Computed values

Formula & Space group & System & Theory & Remark & Result & expt. \\
\hline
Si2C8PO4(PO4) & P3, No. 143 & - & r²SCAN+rVV10 & - & net magnetic moment 0.00 μB per atom & - \\
Cr2Os3O10 & P4_2/mnm, No. 136 & - & r²SCAN+U & - & largest atomic moment 2.36 μB; magnetisation 0.23 T; size of the spin polarisation at Fermi level 41 % & - \\
Zr3Pt2CuAl3 & P-62m, No. 189 & - & r²SCAN & - & bulk modulus 155 GPa & - \\
Sm7Ag33In8 & F-43m, No. 216 & - & r²SCAN & - & volume 20.2 Å³ per atom & - \\
CsAuC2 & P4/mmm, No. 123 & - & HSE & - & volume 30.5 Å³ per atom & - \\
TlNi2S2 & I4/mmm, No. 139 & - & r²SCAN & - & density 6.99 g/cm³; energy above competing phases 58 meV/atom; cohesive energy 3.85 eV/atom; states at Fermi level 0.75 per eV per atom & - \\
MnV2O5 & C2/c, No. 15 & - & PBE+U & - & density 4.44 g/cm³ & - \\
K2MnF5 & P-1, No. 2 & - & r²SCAN+U+rVV10 & the magnetic order is undecided & net magnetic moment 0.50 μB per atom & - \\
PbThF6 & P-6 & element: Th & PBEsol, harmonic & - & lowest optical phonon at Γ (negative if imaginary) by PBEsol 63 cm⁻¹; highest phonon at Γ without the LO shift by PBEsol 452 cm⁻¹; lowest phonon among the waves that double the cell (negative if imaginary) by PBEsol 22 cm⁻¹; most imaginary phonon (negative, or 0 if there is none) by PBEsol 0 cm⁻¹; top of the phonon spectrum by PBEsol 457 cm⁻¹; mean phonon frequency by PBEsol 216 cm⁻¹ & - \\
ScCoC2H & Amm2, No. 38 & - & GGA-PBE & - & formation energy -0.27 eV per atom & - \\
Mg2PdN2 & Cmc21 & - & HSEsol & - & volume 10.9 Å³ per atom & - \\
Co(OH)F & Pmn21 & - & r²SCAN+rVV10 & - & spin polarisation of a current along its best direction 0.0 % & - \\
CsLiMn2Sb2 & I4mm, No. 107 & - & r²SCAN+rVV10 & - & volume 27.8 Å³ per atom & - \\
Ti2Co & I4/mcm, No. 140 & - & GGA-PBEsol & - & formation energy -0.28 eV per atom & - \\
BaZnOS & Cmcm, No. 63 & - & r²SCAN+rVV10 & - & share of O p in the valence edge 26 % & - \\
KMo2N2F5 & I4/mmm, No. 139 & - & r²SCAN+rVV10 & - & volume 13.4 Å³ per atom & - \\
LiBa2SrN & Cmcm & - & r²SCAN+rVV10 & - & volume 38.2 Å³ per atom & - \\
Ti3Ta2S6 & R-3m, No. 166 & - & r²SCAN+D3 & - & density 6.63 g/cm³; energy above competing phases 63 meV/atom; states at Fermi level 0.36 per eV per atom & - \\
CeNi2Bi2 & C2/m, No. 12 & - & GGA-PBE & - & largest atomic moment 0.46 μB; magnetisation 0.00 T; size of the spin polarisation at Fermi level 0.0 %; lead of parallel spins over the best other order -498 meV per magnetic atom & - \\
AgBiTe2 & P63mc & no spin & r²SCAN+rVV10 & - & volume 32.4 Å³ per atom & AgBiTe2 (P-3m1): volume = 29.89 Å³/atom (diffraction) \\
Na2MnCl4 & Pbam, No. 55 & - & r²SCAN+U & - & formation energy -1.89 eV per atom & - \\
zircon-type ThSiO4 & - & - & PET-MAD, quasi-harmonic to first order (on a structure that the potential relaxed and DFT didn't) & - & mean linear thermal expansion at 300 K by a learned potential 2.2 10⁻⁶/K; mean linear thermal expansion from 300 to 1000 K by a learned potential 3.2 10⁻⁶/K; mean Grüneisen parameter at 300 K by a learned potential 0.47; thermal expansion along a at 300 K by a learned potential 0.5 10⁻⁶/K; thermal expansion along b at 300 K by a learned potential 0.5 10⁻⁶/K; thermal expansion along c at 300 K by a learned potential 5.4 10⁻⁶/K & linear thermal expansion coefficient = 2.5 10⁻⁶/K (zircon structure, 298 to 773 K), linear thermal expansion coefficient = 2.5 10⁻⁶/K (in the basal plane, 298 to 773 K, quoted from Subbarao), linear thermal expansion coefficient = 5.3 10⁻⁶/K (along c, 298 to 773 K, quoted from Subbarao) \\
MnB2O4 & C222_1, No. 20 & - & r²SCAN+U & - & formation energy -2.43 eV per atom & - \\
LiCu2Ge & Fm-3m, No. 225 & - & r²SCAN & - & volume 12.4 Å³ per atom & volume = 12.78 Å³/atom (diffraction) \\
K3Ta3Si2O13 & P-62m, No. 189 & - & r²SCAN+rVV10 & - & volume 13.2 Å³ per atom & volume = 13.34 Å³/atom (diffraction) \\
ReAlGe & P4/nmm & - & r²SCAN & - & formation energy -0.23 eV per atom & - \\
B1 YS(100) surface & - & - & GGA-PBE & - & surface energy 0.53 J/m² & - \\
α-CoI2 & - & - & r²SCAN+U & - & net magnetic moment 0.00 μB per atom & - \\
Ac2NiMnO6 & Fm-3m, No. 225 & - & r²SCAN+U & - & magnetisation 0.48 T; lead of parallel spins over the best other order 48 meV per magnetic atom & - \\
Sr2MgO2Br2 & I4/mmm & - & r²SCAN+rVV10 & - & formation energy -2.77 eV per atom & - \\
Nb3Zn4Al3 & Cmmm & - & r²SCAN & - & shear modulus 84 GPa; Young's modulus 210 GPa & - \\
RbHgScF6 & Amm2, No. 38 & - & r²SCAN+rVV10 & - & formation energy -3.10 eV per atom & - \\